Computed values

Crystal, Space group, System, Functional, Remark, Result, experimental value
YVO4, I41/amd, "Hf substituting for V, 1 in 6", r²SCAN, -, calculated largest energy gap near the Fermi level 3.378 eV; calculated HOMO-LUMO energy gap ΔEHL 0.000 eV, undoped YVO4 (I41/amd): band gap 3.7 eV (host lattice of activated phosphor)
CrB-type CaSi, -, "(001)-oriented surface, 11.7 Å thick film", GGA-PBE, doubtful, average DOS within approximately ±0.2 eV of the Fermi level 0.225 states/eV per atom, -
orthorhombic PbGeSe2, Pmc2_1, -, rVV10, -, mean atomic volume 27.4 A^3/atom, -
monoclinic HfTiO4, C2/m, "(100)-oriented surface, 18.1 Å thick film", WC, -, VBM depth below vacuum 7.04 eV, -
tetragonal K2PtH4, I4/mmm, "(100)-oriented surface, 8.5 Å thick film", LDA, -, calculated band-gap energy 2.51 eV, -
tetragonal HfWTe8, P422, "(100)-oriented surface, 19.8 Å thick film", SevenNet-0 (machine-learned potential), -, E_surf -0.02 J/m^2, -
orthorhombic Fe2CoNi, Pmmm, "(110)-oriented surface, 8.1 Å thick film", LDA, doubtful: it includes the strain energy of another functional's geometry, E_surf 3.07 J/m^2, -
tetragonal BaZn2P2, I4/mmm, -, r²SCAN, -, lattice parameter a 4.002 Å; c lattice constant 13.28 Å, "a = 4.019, c = 13.228 Å (diffraction)"
monoclinic LiPSe2, Cc, -, GGA-PBE, doubtful, average electronic part of the relative permittivity 9.019; isotropically averaged refractive index n(λ → ∞) 3.003, -
hexagonal MoN, P6_3/mmc, "Mo-site Mn (site 1 of 2), 1 out of 16", GGA-PBE, -, average DOS within approximately ±0.4 eV of the Fermi level 0.450 states/eV per atom; spin polarization around the Fermi energy 10.64 %; net spin magnetisation per cell 2.99 Bohr magnetons; maximum local spin moment 3.027 Bohr magnetons, -
tetragonal LaSi2NbO8, I-4m2, -, PBE0@PBE, -, calculated band-gap energy 4.98 eV, -
GaP, -, "(110)-oriented surface, 3.8 Å thick film", PBE+D3, -, calculated direct band gap 2.052 eV, bulk GaP (F-43m): smallest direct gap 2.9 eV
monoclinic PtPdCu2, C2/m, -, EAM (force field), -, modulus of rigidity (Hill average) 47.89 GPa; E_VRH 131.4 GPa; Poisson's ratio (Voigt–Reuss–Hill average) 0.371; polycrystalline longitudinal sound velocity 4.144 km s⁻¹; polycrystalline transverse sound velocity 1.874 km s⁻¹; elastic Debye temperature θD 267.2 K, -
trigonal Cd3ZnS3Se, P3m1, "neutral S vacancy defect (site 3 of 3), simulation box of 32 atoms", GGA-PBE, -, average outward breathing displacement of the defect's nearest neighbours -0.212 Å; maximum change in position of a host atom 0.461 Å, -
monoclinic W2Se3S, Cm, "isolated sheet, 1 monolayer", r2SCAN+D3(BJ), -, conduction-band effective mass 0.34 m_e, -
monoclinic YSc3Si6N8O6, Cm, -, MACE-MPA-0 (machine-learned potential), -, mean atomic volume 11.6 A^3/atom, -
fluorite-type NbH2, Fm-3m, -, r²SCAN, -, average DOS within approximately ±0.4 eV of the Fermi level 0.347 states/eV per atom, -
L12 Fe3Pd, -, "(111)-oriented surface, 6.5 Å thick film", GGA-PBE, -, WF 4.71 eV, -
CsKPbO3, P21/m, -, LDA, doubtful: it includes the strain energy of another functional's geometry, mixing energy relative to Cs2PbO3 and K2PbO3 in the Cmcm structure -22.29 meV/atom, -
CuGaSeTe, Cc, -, GGA-PBEsol, -, "lattice parameter a 8.185 Å; unit cell dimension b 8.185 Å; c lattice constant 7.041 Å; density ρ 5.842 g/cm³; average nearest-neighbor distance 2.446 Å; ∠(a, c) of the conventional cell 125.0 degrees", -
monoclinic MnPS3, C2/m, -, rev-vdW-DF2, -, maximum local spin moment 4.156 Bohr magnetons, "ordered moment 4.43 μB (for Mn, by neutron diffraction)"
triclinic Hf5ZrCN5, P1, "C-site P, 1 out of 4", GGA-PBEsol, -, lattice parameter a 3.225 Å; unit cell dimension b 5.580 Å; c lattice constant 8.525 Å; mean dopant-site bond length (CN = 6) 2.424 Å; volume change per atom 1.796 %, -
4H-Ag, P6_3/mmc, "(0001)-oriented surface, 11.8 Å thick film", GGA-PBE, -, WF 4.42 eV, Ag (Fm-3m): work function 4.3 eV (approximate)
trigonal In3GaAl2N6, P3m1, "In-site Zn (site 3 of 3), 1 out of 9", LDA, doubtful: it includes the strain energy of another functional's geometry, substitution energy E_sub 0.48 eV, -